First-principles data

Compound  Symmetry  System  Functional  Result  measured
Zn6CN2Te  Pmn2_1, no. 31  +3.6% biaxial strain in the (100) plane, other dimensions held  PET-MAD-S 1.6 (machine-learned potential)  strain energy 12.32 meV atom⁻¹; average of the two in-plane principal stresses (tension taken as positive) 2.912 GPa  -
Ni3Sn4  C2/m, no. 12  at 1.5 GPa  GGA-PBE  volume 18.1 Å3/atom  Ni3Sn4 (C2/m) at ambient pressure: volume = 17.86 Å³/atom (diffraction)
Cs2Cu2TiSe4  P42/mcm  at 2 GPa  GGA-PBEsol  conduction-band effective mass 0.71 m0  -
CoTeO4  P2_1/c, no. 14  -  PBE+U  maximum spin magnetic moment on a single atom 2.720 μ_B  -
SnPtSe4  -  2D sheet  GGA-PBE  ionization potential 5.42 eV  -
fcc copper  -  -  GGA-PBE  N(E) within ~0.2 eV of E_F 0.305 states/eV per atom; avg. Fermi velocity v_F 10.89 10⁵ m/s  -
MnFeNi2P2  Pmn2_1, no. 31  +2% uniaxial strain along [100], other dimensions held  PET-OMat-S (machine-learned potential)  strain energy 3.638 meV atom⁻¹; tension-positive uniaxial stress 5.083 GPa  -
B2 cobalt aluminide  Pm-3m, no. 221  -  DFT-LDA  Poisson's ratio ν_H in the Hill approximation 0.252; longitudinal sound speed in the polycrystalline material 7.597 km/s; polycrystalline transverse sound velocity 4.375 km/s; θ_D from the mean sound velocity 652.7 K  Debye temperature = 630 K (calorimetric, adiabatic low-temperature calorimetry)